DFT results

## Hf₆CN₂ in P3̄1m
PET-OMAD-S (machine-learned potential) results
enthalpy of formation: -1.17 eV per atom

## Mg₃Ge₂ in P4₃2₁2
GGA-PBEsol results
a: 5.306 Å
c-axis lattice parameter: 13.93 Å
mass density: 3.696 g/cm3
average nearest-neighbor distance ⟨d_NN⟩: 2.705 Å
minimum interatomic distance: 2.608 Å

## SrAgAl₃Ga₃ in P4mm
PET-OMAD-S (machine-learned potential) results
enthalpy of formation: -0.23 eV per atom

## Mo₂Se₃Te in Pm, two-dimensional structure, 1L
rVV10 results
remark: doubtful
CBM depth below vacuum: 5.23 eV

## Mg2Pt3Al in Cmmm, Li substituting for Mg (site 3 of 3), 1 in 12
r2SCAN+D3(BJ) results
remark: doubtful: it includes the strain energy of another functional's geometry
substitution energy E_sub: 0.28 eV

## IrIn₃ in P4₂/mnm, Ge_In defect (8-fold site), 1 in every 24 substituted
r²SCAN results
a: 7.023 Å
c-axis lattice parameter: 7.220 Å
avg. dopant–NN distance (8 neighbors): 2.912 Å
lattice volume change on a per-atom basis: -0.962 %

## ZrFe₄Si₂ (100) in P4₂/mnm, 10.3 Å thin film
HSE results
remark: doubtful: it includes the strain energy of another functional's geometry
surface formation energy: 2.23 J m⁻²

## Sn₂Te₃ in R3̄m, Bᵢ⁰ defect, in the tin-rich limit, using a cell of 35 atoms
PET-MAD-S 1.6 (machine-learned potential) results
remark: doubtful: it includes the strain energy of another functional's geometry
E_f: 1.78 eV

## KNa3Nb4O12 in Im-3m
mBJ results
remark: doubtful
m_e*: 0.51 m₀

## Pd₇InSb₂As₂ (100) in C2/m, 8.1 Å thin film
HSE results
calculated bandgap: 0.00 eV

## TiNi₂ZnAl₄ in C2/m
GGA-PBEsol results
a: 5.523 Å
length of lattice vector b: 5.524 Å
c-axis lattice parameter: 7.572 Å

## InGa₄As₃Sb₂ in R3m, Ge_Ga defect (next to 3 As and 1 Sb), 1 in every 12 substituted
PET-OMAD-S (machine-learned potential) results
substitution energy E_sub: 0.89 eV

## AuCu₇Sn₈ in P3̄m1, Vac_Sn⁰ defect (site 2 of 4), relative to the pure elements, supercell of 48 atoms
HSE results
remark: doubtful: it includes the strain energy of another functional's geometry
E_f: 1.37 eV

## K₄Ta₃NbO₁₂ in Im3̄m, Oᵢ⁰ defect, relative to the pure elements, supercell of 40 atoms
r²SCAN results
E_f: 1.97 eV

## Si₄GeSn₃ in Cmm2, Vac_Sn⁰ defect (next to 2 Si and 2 Sn), calculated in a cell of 32 atoms
r2SCAN+SOC results
DOS within ~0.4 eV of E_F: 0.204 states/eV per atom

## TiNi₂Cu (001) in Pmmn, 8.7 Å thin film
r²SCAN results
DOS within ~0.2 eV of E_F: 0.637 states/eV per atom

## NaRhSe₂ in R3̄m
HSE results
remark: doubtful
directionally averaged hole effective mass (harmonic mean): 2.245 m₀

## Al₂PN in Cm
HSE06+D3(BJ) results
calculated widest gap in the density of states around E_F: 3.038 eV
calculated E_LUMO − E_HOMO: 3.038 eV

## rock-salt KBr in Fm-3m
PBEsol+D3(BJ) results
volume per atom: 33.1 Å³ per atom
expt.: volume = 35.94 Å³/atom (diffraction)

## chromia (Cr₂O₃) in Immm
PBEsol+DMFT results
remark: not the ground state
largest paramagnetic-state d-shell local moment at long times: 2.902 μ_B
maximum short-time (τ = 0) d-shell moment: 3.042 μ_B

## zirconium dodecaboride (ZrB₁₂) in Fm3̄m, (001)-oriented surface, 11.0 Å thin film
HSE results
work function Φ: 5.28 eV

## LiPoO₂Br (001) in P2₁/m, 14.4 Å thin film
PET-MAD-S 1.6 (machine-learned potential) results
surface formation energy: 0.75 J m⁻²

## CoTi₂S₄ (100) in C2/m, 11.0 Å thin film
r²SCAN results
DOS within ~0.2 eV of E_F: 0.410 states/eV per atom
spin polarization around the Fermi energy: 42.96 %
maximum local spin moment: 1.598 μ_B

## HMnOCl in Cmc2₁, Vac_O⁰ defect, calculated in a cell of 32 atoms
HISS results
calculated widest gap in the density of states around E_F: 5.421 eV
calculated E_LUMO − E_HOMO: 5.421 eV
net spin magnetisation per cell: 0.000 μ_B
maximum local spin moment: 4.466 μ_B

## Ca₃Mg₂In₃ (010) in Immm, 12.3 Å thin film
HSE12s results
DOS within ~0.2 eV of E_F: 0.543 states/eV per atom

## CuPtF6 in P-1, V substituting for Pt, 1 in 6
r2SCAN+rVV10 results
remark: doubtful
calculated widest gap in the density of states around E_F: 0.482 eV
calculated E_LUMO − E_HOMO: 0.482 eV

## Mn₃SnC in Cmcm
r²SCAN results
total magnetic moment per atom: 1.77 μ_B/atom
expt.: Mn3SnC (cubic antiperovskite, Pm-3m): saturation moment per atom = 0.234 μB (powder, 5 K, SQUID magnetization)

## SrZn₂Sn₂ in P2₁/m
HSE results
calculated bandgap: 0.00 eV

## Hf₄Mn₂FeCo₅ in C2/m
HISS results
remark: doubtful: it includes the strain energy of another functional's geometry
mixing enthalpy with respect to R3̄m Hf₂MnCo₃ and R3̄m Hf₂MnFe₃: -8.447 meV atom⁻¹

## Ba3Mn2WO9 in P-3m1, neutral Mn vacancy, 30-atom cell
r²SCAN results
net spin magnetisation per cell: 9 μ_B
maximum local spin moment: 2.695 μ_B

## ScRu₆P₄ in P6̄m2, Vac_P⁰ defect (6-fold site), relative to the pure elements, supercell of 33 atoms
MACE-MPA-0 (machine-learned potential) results
E_f: 3.49 eV

## Ta₂Mo in P4/mmm
r²SCAN results
DOS within ~0.4 eV of E_F: 0.914 states/eV per atom